Simulation summary

chalcopyrite zinc silicon nitride, (001) plane strained biaxially by +1.2%; r2SCAN; theoretical direct band gap: 3.857 eV
BrCaI2K [P1], (001) plane strained biaxially by +1%; GW (G0W0@r²SCAN); theoretical direct band gap: 6.422 eV
chalcopyrite zinc tin arsenide, (001) plane strained biaxially by -0.5%; HSE12s; theoretical direct band gap: 0.861 eV; energy relative to the unstrained structure: 0.457 meV atom⁻¹; ⟨σ∥⟩ (tension positive): -0.502 GPa [measured: unstrained ZnSnAs2 (I-42d): band gap 0.7 eV]
KBa2PO [P4/mmm]; HSE06; theoretical direct band gap: 1.142 eV
magnesium sesquicarbide [C2/m], (100) plane strained biaxially by +3%; HISS; theoretical direct band gap: 2.979 eV; energy relative to the unstrained structure: 7.926 meV atom⁻¹; ⟨σ∥⟩ (tension positive): 3.703 GPa
Cl2CsCu [R-3m]; HSE06; theoretical direct band gap: 4.961 eV
BaMgMoO6Sr [F-43m]; HSE06; theoretical direct band gap: 3.601 eV; isotropic shear modulus μ (Hill approximation): 83.93 GPa; Young's modulus (Voigt–Reuss–Hill average): 209.2 GPa; elastic tensor component C11: 230.8 GPa; elastic tensor component C12: 90.81 GPa; elastic tensor component C44: 94.74 GPa
Sr2SnO4 [Cmce], at 5 GPa; HSE06; theoretical direct band gap: 5.163 eV [measured: Sr2SnO4 (Cmce) at ambient pressure: optical gap 4.6 eV (roughly, at an unstated temperature, by optical absorption)]
InB2N3 [P3m1]; SCAN0; theoretical direct band gap: 2.039 eV
ScAlN2 [P-4m2], +2% biaxial strain in the (110) plane, other dimensions held; DD-RSH-CAM; theoretical direct band gap: 4.809 eV
BiCd2O6Sc [R3]; DD-RSH-CAM; theoretical direct band gap: 3.610 eV
K2NbO6Sb [Fm-3m], using the K2NbBiO6 cell parameters; r2SCAN; theoretical direct band gap: 2.063 eV